Computed values

| Formula | Symmetry | System | Theory | Calculated band gap E_g [eV] | experimental value |
|---|---|---|---|---|---|
| ordered KAl0.5Ga0.5Se2 | C2 | ordered, space group C2, 100% unlike pairs | HSE12s | 3.62 | - |
| Ge2H6O2S | Cmcm | - | HSE03 | 3.99 | - |
| C6H10O6 | C2 | pressurized to 6 GPa | HSE06+D3(BJ) | 5.78 | - |
| Li2CdGeSe3Te | Cm | - | optB88-vdW | 0.99 | - |
| CoNiW2P4 | P-3m1 | under +1.5% shear between [0001] and [1-100] | LDA | 0.00 | - |
| Mg2Cd5S5Se2 | R3m | - | HSE06 | 0.91 | - |
| ordered LaAl0.5Ga0.5O3 | R-3 | - | QSGW | 6.89 | - |
| TaMoRuIr5 | Pmm2 | - | HSEsol | 0.00 | - |
| Co3PtNi4 | Cm | - | PBEsol | 0.00 | - |
| Sr2RhZnN | P4/mmm | - | PBEsol+SOC | 0.00 | - |
| Sc6BC | P2/m | biaxial ε_∥ = -0.8%, (001) plane | r2SCAN | 0.00 | - |
| zinc(II) selenide | P63mc | - | HSE06 | 2.52 | ZnSe (zincblende, F-43m): band gap = 2.82 eV (direct) |
| wolframite-type gallium orthotantalate | P2/c | - | evGW0@r2SCAN | 5.63 | band gap = 4.61 eV (powder, diffuse reflectance) |
| Sr6Ca6SnSi5 | P-6 | +1.5% equibiaxial strain in (0001), other strain components zero | PBE0 | 1.02 | - |
| Ru5Ni3 | Im-3m | - | HSE06 | 0.00 | - |
| ReCo3 | P63/mmc | in the unit cell of ReIr3 | LDA+SOC | 0.00 | - |